First-principles data

[PBE+D3(BJ)] monoclinic Mo4S2Se3Te3 (Pm), under uniaxial strain of +0.75% in the [100] direction: a-axis lattice constant = 5.993 Å, lattice parameter b = 3.296 Å, cell parameter along the c axis = 12.75 Å, crystal density = 7.048 g/cm3, mean nearest-neighbor separation = 2.557 Å, minimum first-shell coordination distance d_min of Se = 2.514 Å
[r²SCAN] TaWN2 (Pmm2), +0.75% biaxial strain in the (001) plane: a-axis lattice constant = 2.902 Å, lattice parameter b = 8.765 Å, cell parameter along the c axis = 4.990 Å, crystal density = 15.41 g/cm3, mean nearest-neighbor separation = 2.207 Å, minimum first-shell coordination distance d_min of W = 2.201 Å
[r²SCAN] hexagonal Cd2AsI (P-6m2), under 0.5 GPa pressure: a-axis lattice constant = 4.150 Å, cell parameter along the c axis = 7.277 Å, crystal density = 6.527 g/cm3, mean nearest-neighbor separation = 2.911 Å, minimum first-shell coordination distance d_min of I = 3.249 Å, longest I–X distance (X = first-shell neighbor) = 3.249 Å
[r²SCAN] orthorhombic GeAs2S2Te2 (Imm2), under 1 GPa pressure: a-axis lattice constant = 5.398 Å, lattice parameter b = 5.679 Å, cell parameter along the c axis = 11.25 Å, crystal density = 5.219 g/cm3, mean nearest-neighbor separation = 2.424 Å, minimum first-shell coordination distance d_min of Ge = 2.227 Å
[GGA-PBEsol] Cd2HgZnS4 (P3m1), P3m1 order with 40% unlike pairs: a-axis lattice constant = 4.040 Å, cell parameter along the c axis = 13.33 Å, crystal density = 5.456 g/cm3, mean nearest-neighbor separation = 2.451 Å
[GGA-PBEsol] Cu3Au-type Cu3Pt: a-axis lattice constant = 3.668 Å, crystal density = 12.97 g/cm3, mean nearest-neighbor separation = 2.594 Å; vs expt.: a = 3.68 Å (cP4)
[GGA-PBE] hexagonal SiO2 (P6_422): a-axis lattice constant = 5.107 Å, cell parameter along the c axis = 5.588 Å, crystal density = 2.371 g/cm3, mean nearest-neighbor separation = 1.623 Å, minimum first-shell coordination distance d_min of O = 1.623 Å, longest O–X distance (X = first-shell neighbor) = 1.623 Å; vs expt.: a = 5, c = 5.5 Å (β-quartz), density 2.52 g/cm³ (high quartz, theoretical density, high-temperature phase)
[GGA-PBEsol] orthorhombic SnBaO3 (Imma): a-axis lattice constant = 5.838 Å, lattice parameter b = 8.255 Å, cell parameter along the c axis = 5.842 Å, crystal density = 7.172 g/cm3, mean nearest-neighbor separation = 2.221 Å, minimum first-shell coordination distance d_min of Sn = 2.065 Å; vs expt.: SnBaO3 (cubic, Pm-3m): density 7.24 g/cm³ (298 K)
[rev-vdW-DF2] trigonal TaWSe3Te (P3m1), (0001) plane strained biaxially by -1.2%: a-axis lattice constant = 3.392 Å, cell parameter along the c axis = 13.26 Å, crystal density = 9.165 g/cm3, mean nearest-neighbor separation = 2.602 Å, minimum first-shell coordination distance d_min of Se = 2.553 Å, longest Se–X distance (X = first-shell neighbor) = 2.596 Å
[GGA-PBE] orthorhombic VNb3CN3 (Pmm2): a-axis lattice constant = 3.085 Å, lattice parameter b = 4.374 Å, cell parameter along the c axis = 6.209 Å, crystal density = 7.603 g/cm3, mean nearest-neighbor separation = 2.136 Å, minimum first-shell coordination distance d_min of Nb = 2.149 Å
[PBE+D3(BJ)] trigonal HfSSe (P3m1), ordering with P3m1 symmetry, 50% of pairs unlike: a-axis lattice constant = 3.659 Å, cell parameter along the c axis = 23.69 Å, crystal density = 7.004 g/cm3, mean nearest-neighbor separation = 2.579 Å
[GGA-PBE] orthorhombic TiZrPbSrO6 (Pmm2): a-axis lattice constant = 5.681 Å, lattice parameter b = 5.705 Å, cell parameter along the c axis = 4.288 Å, crystal density = 6.333 g/cm3, mean nearest-neighbor separation = 2.068 Å, minimum first-shell coordination distance d_min of Zr = 2.010 Å
[GGA-PBEsol] Bi2PbSe4, 2D sheet: a-axis lattice constant = 4.159 Å, mean nearest-neighbor separation = 2.922 Å, distance between the outermost atomic planes = 10.54 Å
[GGA-PBE] trigonal Al3NSb2 (P3m1): a-axis lattice constant = 3.974 Å, cell parameter along the c axis = 10.07 Å, crystal density = 4.081 g/cm3, mean nearest-neighbor separation = 2.309 Å, minimum first-shell coordination distance d_min of N = 1.873 Å, longest N–X distance (X = first-shell neighbor) = 1.873 Å
[GGA-PBE] NaHZnP2O7 (P-1), +3% uniaxial strain along [100]: a-axis lattice constant = 6.787 Å, lattice parameter b = 6.532 Å, cell parameter along the c axis = 6.843 Å, crystal density = 3.167 g/cm3, mean nearest-neighbor separation = 1.568 Å, minimum first-shell coordination distance d_min of Na = 2.417 Å
[GGA-PBEsol] Ti2TaNi2PdGe3 (Amm2), +1.5% biaxial strain in the (001) plane: a-axis lattice constant = 3.764 Å, lattice parameter b = 10.89 Å, cell parameter along the c axis = 6.342 Å, crystal density = 9.176 g/cm3, mean nearest-neighbor separation = 2.467 Å, minimum first-shell coordination distance d_min of Ta = 2.569 Å
[DFT-LDA] Ca2TiMnO6 (P4/mmm) (remark: not the ground state): a-axis lattice constant = 3.755 Å, cell parameter along the c axis = 7.453 Å, crystal density = 4.407 g/cm3, mean nearest-neighbor separation = 2.003 Å
[r²SCAN] monoclinic Zn5CdMg2O8 (Cm), (001) plane strained biaxially by -0.5%: a-axis lattice constant = 21.72 Å, lattice parameter b = 3.270 Å, cell parameter along the c axis = 5.740 Å, crystal density = 5.190 g/cm3, mean nearest-neighbor separation = 1.979 Å, minimum first-shell coordination distance d_min of O = 1.930 Å
[GGA-PBE] L10 AuCu (P4/mmm), at 6 GPa: a-axis lattice constant = 2.843 Å, cell parameter along the c axis = 3.572 Å, crystal density = 14.98 g/cm3, mean nearest-neighbor separation = 2.689 Å, minimum first-shell coordination distance d_min of Au = 2.689 Å, longest Au–X distance (X = first-shell neighbor) = 2.843 Å; vs expt.: AuCu (tetra-auricupride, P4/mmm) at ambient pressure: density 15.03 g/cm³; AuCu (P4/mmm) at ambient pressure: a = 2.8, c = 3.67 Å (diffraction)
[GGA-PBEsol] tetragonal Al3Ni2Co (P4/mmm), (001) plane strained biaxially by -1%: a-axis lattice constant = 2.829 Å, cell parameter along the c axis = 17.39 Å, crystal density = 6.140 g/cm3, mean nearest-neighbor separation = 2.466 Å, minimum first-shell coordination distance d_min of Al = 2.457 Å, longest Al–X distance (X = first-shell neighbor) = 2.928 Å
[GGA-PBEsol] monoclinic Al8O8TeSe3 (C2/m), under 2.5 GPa pressure: a-axis lattice constant = 10.05 Å, lattice parameter b = 10.06 Å, cell parameter along the c axis = 6.466 Å, crystal density = 3.911 g/cm3, mean nearest-neighbor separation = 1.980 Å, minimum first-shell coordination distance d_min of O = 1.900 Å
[GGA-PBE] rhombohedral Ru9Mn2Hf (R3m): a-axis lattice constant = 5.465 Å, cell parameter along the c axis = 19.52 Å
[DFT-LDA] tetragonal NiCoFe2 (P4/mmm): a-axis lattice constant = 2.414 Å, cell parameter along the c axis = 6.888 Å, crystal density = 9.489 g/cm3, mean nearest-neighbor separation = 2.404 Å, minimum first-shell coordination distance d_min of Co = 2.400 Å, longest Co–X distance (X = first-shell neighbor) = 2.414 Å
[GGA-PBEsol] trigonal Hg3Cd3S3TeSe2 (P31m): a-axis lattice constant = 7.416 Å, cell parameter along the c axis = 6.995 Å, crystal density = 6.583 g/cm3, mean nearest-neighbor separation = 2.578 Å